DFT results

- Au3Sn2Ge2 (C2/m), (110) surface, 11.3 Å film: DFT-PBEsol near-Fermi-level density of states (DOS, window half-width ≈ 0.2 eV) 0.405 states/eV per atom
- Ru2CoAg (P3m1), (11-20) surface, 6.7 Å film: DFT (r2SCAN) (remark: doubtful) surface energy per unit area 2.20 J m⁻²
- YbSn3 (Pm-3m), (111) surface, 10.7 Å film: r2SCAN+D3(BJ) near-Fermi-level density of states (DOS, window half-width ≈ 0.2 eV) 0.378 states/eV per atom
- HfZr3N2 (Amm2), (010) surface, 15.2 Å film: HSEsol electron work function 3.38 eV
- Ni$_{4}$PdLa (Cmmm, orthorhombic), neutral Ni vacancy (11-fold site), 36-atom cell, chemical potentials of the pure elements: r2SCAN+rVV10 ΔE$_{f}$ 0.85 eV
- C15 TaV2 (Fd-3m), Bi substituting for Ta, 25% Bi: PBEsol+DMFT maximum PM-phase persistent d-shell moment 0.257 μB, maximum equal-time d-shell moment 1.893 μB
- AlLu$_{2}$LaO$_{6}$ (Pmn2$_{1}$, orthorhombic): DFT-PBEsol formation energy from the elements -3.23 eV per atom
- (1 1 0) Pt$_{3}$Rh$_{2}$ surface (I4/mmm, tetragonal), 3.9 Å thick film: hybrid DFT (HSE06) electron work function 5.76 eV
- HfZrSe3Te (C2/m), sheet, 3 layers: HSE06+D3 cleavage energy E$_{cl}$ 0.26 J m⁻²
- Ru2Co2NiAl5 (R-3m), (11-20) surface, 6.1 Å film: hybrid DFT (HSE06) electron work function 4.73 eV
- (0 1 0) NbFeSr$_{2}$O$_{6}$ surface (P2$_{1}$/c, monoclinic), 8.3 Å thick film: r2SCAN+rVV10 (remark: not the ground state) total magnetic moment per atom 0.50 μB per atom
- AgScSe$_{2}$ (P$\bar{3}$m1, trigonal): hybrid DFT (HSE06) cell volume per atom 21.9 Å^3/atom
- ordered RuGe$_{0.5}$Si$_{0.5}$ (P2$_{1}$, monoclinic): DFT (LDA) calculated energy band gap 0.16 eV; vs expt.: RuGe0.5Si0.5 (alloy, P213): band gap 0.2 eV (electrical transport)
- Bi$_{2}$AcLi$_{2}$K (P$\bar{3}$m1, trigonal): PET-OMat-S (machine-learned potential) polycrystalline shear modulus in the Voigt-Reuss-Hill approximation 16.78 GPa, E$_{VRH}$ 39.13 GPa, elastic constant C$_{11}$ 56.05 GPa, elastic constant C$_{12}$ 5.37 GPa, elastic constant C$_{13}$ 10.16 GPa, elastic constant C$_{33}$ 23.46 GPa
- HfTi4NbN6 (P4/mmm): DFT-PBEsol near-Fermi-level density of states (DOS, window half-width ≈ 0.4 eV) 0.418 states/eV per atom
- LaCrS3 (Pnma): HISS calculated energy band gap 1.02 eV